Benchmark for Pr2CuO4 (I4/mmm)

Lattice constant c
- calculated, PBEsol: 11.71 Å
- calculated, LDA: 11.6 Å
- experiment: 12.214 Å (diffraction)
- experiment: 12.236 Å (293 K, neutron powder diffraction)

Lattice constant a
- calculated, LDA: 3.87 Å
- calculated, PBEsol: 3.91 Å
- experiment: 3.962 Å (293 K, neutron powder diffraction)
- experiment: 3.961 Å (298 K, powder XRD)
- experiment: 3.962 Å (diffraction)

Volume
- calculated, LDA: 12.41 Å³/atom
- calculated, CHGNet 0.3.0 (machine-learned potential): 14.26 Å³/atom
- calculated, PBEsol: 12.79 Å³/atom
- calculated, MACE-MPA-0 (machine-learned potential): 14.25 Å³/atom
- calculated, r2SCAN: 13.27 Å³/atom
- calculated, PET-OMat-S (machine-learned potential): 14.22 Å³/atom
- experiment: 13.69 Å³/atom (diffraction)